{"formula": "NbCoMo4", "sg": "No. 35", "case": "biaxially strained by +2.4% in the (001) plane", "xc": "GGA-PBEsol", "calculated Eg [eV]": 0.00}
{"formula": "Zr2HfS2Se4", "sg": "No. 156", "xc": "HISS", "calculated Eg [eV]": 1.29}
{"formula": "PbTiO3", "sg": "No. 160", "xc": "HSE12s", "calculated Eg [eV]": 3.52}
{"formula": "Al3B2P3As2", "sg": "No. 160", "case": "biaxially strained by +1.5% in the (0001) plane", "xc": "OFR2", "calculated Eg [eV]": 0.57}
{"formula": "Zr2W2C3", "sg": "No. 44", "xc": "HSE", "calculated Eg [eV]": 0.00}
{"formula": "SrCaMgPAs", "sg": "No. 36", "case": "at 1.5 GPa", "xc": "HSE", "calculated Eg [eV]": 1.75}
{"formula": "HfPdCuGe2", "sg": "No. 119", "xc": "LAK", "calculated Eg [eV]": 0.00}
{"formula": "Li2InScSe3S", "sg": "No. 1", "xc": "HSE", "calculated Eg [eV]": 3.25}
{"formula": "PtMn", "sg": "P4/mmm", "case": "+2.25% biaxial strain in the (110) plane", "xc": "GGA-PBEsol", "calculated Eg [eV]": 0.00, "experimental value": "unstrained PtMn (P4/mmm): band gap 0 eV (metallic, no gap)"}
{"formula": "Mg4ZnO5", "sg": "No. 166", "case": "at 6 GPa", "xc": "TASK", "calculated Eg [eV]": 5.59}
{"formula": "Mg2CdZnTe4", "sg": "No. 111", "xc": "DSH", "calculated Eg [eV]": 2.87}
{"formula": "half-Heusler TiRhBi", "xc": "DD-RSH-CAM", "calculated Eg [eV]": 1.02}
{"formula": "CSi3Ge4", "sg": "No. 160", "xc": "HSE", "calculated Eg [eV]": 0.00}
{"formula": "Zr4CO", "sg": "No. 10", "xc": "BLYP", "calculated Eg [eV]": 0.00}
{"formula": "1T-MnSe2", "case": "+2.25% equibiaxial strain in (0001), other strain components zero", "xc": "MS-PBEl", "calculated Eg [eV]": 0.00}
{"formula": "InB4P4Sb", "sg": "No. 44", "xc": "v2-sregTM", "calculated Eg [eV]": 0.00}
{"formula": "MnNiGa", "sg": "No. 194", "xc": "r²SCAN", "calculated Eg [eV]": 0.00}
{"formula": "VPd5", "sg": "No. 65", "xc": "LDA", "calculated Eg [eV]": 0.00}
{"formula": "antiperovskite Ca3NSb", "case": "at 3 GPa", "xc": "GW (G0W0 from PBE)", "calculated Eg [eV]": 0.88}
{"formula": "Ga5As4Sb", "sg": "No. 82", "xc": "HSE", "calculated Eg [eV]": 1.18}
{"formula": "CsYSe2", "sg": "No. 164", "xc": "WC", "calculated Eg [eV]": 1.85}
{"formula": "AlIn3P2AsSb", "sg": "P1", "xc": "HISS", "calculated Eg [eV]": 1.63}
{"formula": "Cd3ZnS3Te", "sg": "P3m1", "case": "-3% biaxial strain in the (0001) plane", "xc": "PBE0", "calculated Eg [eV]": 1.04}
{"formula": "BaCa3Te4", "sg": "No. 221", "case": "lattice fixed to that of BaSr3Te4", "xc": "HSE", "calculated Eg [eV]": 2.56}